Within r2SCAN, Bi2IO4Pr in P4/mmm, No. 123 is found to have a total magnetic moment per atom of 0.24 μB/atom. Within PBE, HfNb2O8V in Cmmm, No. 65 (+1.6% [001] uniaxial strain) is found to have a total magnetic moment per atom of 0.24 μB/atom. Within PBE, FeMnSb in P4/nmm, No. 129 (same cell size and shape as MnFeAs) is found to have a total magnetic moment per atom of 0.00 μB/atom. Co3GeMg2O6 in P3m1, No. 156 (same cell size and shape as Mg2CdCo3O6) was studied in PBE, where its total magnetic moment per atom equals 0.75 μB/atom. In experiments on Fe (Im-3m), the saturation moment per atom is 2.22 μB (magnetization). Within LDA (VWN), bcc Fe in Im-3m is found to have a total magnetic moment per atom of 2.14 μB/atom. Within WC, FeMnNiPt in Pmmm, No. 47 ((010)-plane biaxial strain: +0.8%) is found to have a total magnetic moment per atom of 1.75 μB/atom. NbO6RuSr2 in I4/m, No. 87 ((001)-plane biaxial strain: +1.5%) was studied in PBEsol, where its total magnetic moment per atom equals 0.10 μB/atom. Within LDA, B2 MnPd is found to have a total magnetic moment per atom of 0.00 μB/atom. FeNi2Pt in Pmmm, No. 47 ((001)-plane biaxial strain: +1.6%) was studied in r2SCAN, where its total magnetic moment per atom equals 1.24 μB/atom. Within PBEsol, Fe2Pd5Pt in P4/mmm, No. 123 is found to have a total magnetic moment per atom of 1.07 μB/atom. CaO6PbRu2 in I-42m, No. 121 was studied in PBE, where its total magnetic moment per atom equals 0.34 μB/atom. Within PBEsol, a sheet of CdNiTe4Ti (under an in-plane biaxial strain of +0.5%) is found to have a total magnetic moment per atom of 0.00 μB/atom. Heusler Co2FeIn was studied in PBE, where its total magnetic moment per atom equals 1.27 μB/atom. Within HSE06, a sheet of CrSBr (chromium sulfide bromide) (uniaxial strain of -2.4% in the sheet plane, transverse to the shortest primitive vector) is found to have a total magnetic moment per atom of 1.00 μB/atom. CrO10Sr5V2 in Cm, No. 8 was studied in r2SCAN, where its total magnetic moment per atom equals 0.00 μB/atom. Within PBE, beta-Mn2V2O7 in C2/m (+3% biaxial strain in the (100) plane) is found to have a total magnetic moment per atom of 0.91 μB/atom.